Formula  Symmetry  Case  Functional  Remark  Result  lab value
PbTeO3  P4_1  substitutional Ho impurity at the Pb site  r2SCAN with HSE06 band edges  4f levels left out  transition level above valence band (+1/0) 3.21 eV; transition level below conduction band (+1/0) 0.61 eV; transition level above valence band (0/-1) 3.31 eV; transition level below conduction band (0/-1) 0.51 eV  -
V6SrO11  P6_3/mmc  -  r²SCAN  -  volume 10.5 Å³/atom  volume 10.70 Å³/atom (diffraction)
SnBeCu2S4  I-42m  Sn-on-Cu antisite defect, growth conditions giving the lowest defect formation energy  r2SCAN with HSE06 band edges  further charges may be stable  formation energy with Fermi level in mid gap 2.37 eV  -
CuMgAs  P4/nmm  substitutional Dy impurity at the Cu site, growth conditions giving the lowest defect formation energy  r2SCAN with HSE06 band edges  further charges may be stable  formation energy with Fermi level at valence band top (charge +2) 3.91 eV; formation energy with Fermi level at valence band top (charge +1) 4.10 eV; formation energy with Fermi level at valence band top (charge 0) 4.32 eV  -
Hf3ZrO8  P1  interstitial O  r2SCAN with HSE06 band edges  -  unpaired electrons (charge +2) 0.00; unpaired electrons (charge +1) 1; unpaired electrons (charge 0) 0.00; unpaired electrons (charge -2) 0.00  -
(013) PdAg2O2 surface  Immm  top layer O, then Ag, from the bulk band edges  HSE06  -  electron affinity 4.97 eV  -
(10-14) BaMnC2O6 surface  R-3  top layer O, then O and O  r2SCAN+U  -  moment within spheres of topmost atoms (Mn) 4.19 μB  -
Nd2AuP2O  C2/m  (40-3) surface, ending in P over O  r²SCAN  -  work function 3.66 eV  -
Ru3La2Ge5  Ibam  neutral missing La atom, μ_La at the La-rich limit  r²SCAN  -  formation energy 4.61 eV  -
AlAgP2S6  Fdd2  missing S atom, Wyckoff position 16b at (0.03, 0.27, 0.66), most favourable chemical potential limit for the defect  r2SCAN with HSE06 band edges  further charges may be stable  formation energy with Fermi level in mid gap 0.63 eV  -
As  Cmce  -  r2SCAN+rVV10  -  layer thickness between outermost nuclei 2.36 Å; layer spacing in the crystal 5.56 Å; shortest contact between layers 3.72 Å  -
rhombohedral B4C  R-3m  substitutional P impurity at the C site, Wyckoff site 3a, x = 0, y = 0, z = 0  HSE06  -  transition level above valence band (+1/0) 1.50 eV; transition level below conduction band (+1/0) 1.03 eV  -
θ-Al2O3  -  N hopping between interstitial positions, -1 charge state  HSE06  -  migration barrier (along [0 1 0]) 1.14 eV  -
(131) Y5LaS6 surface  C2/m  top layer Y5LaS6, then Y5LaS6  r²SCAN  -  work function 2.23 eV  -
(311) cubic double perovskite AlSr2SbO6 surface  -  top layer half a layer of Sb, then SrO3, from the bulk band edges  r²SCAN  -  ionization energy 5.41 eV  -
(010) SnAu2SrS4 surface  I222  top layer AuS2, then SrSn, from the bulk band edges  r2SCAN+rVV10  -  electron affinity 4.22 eV  -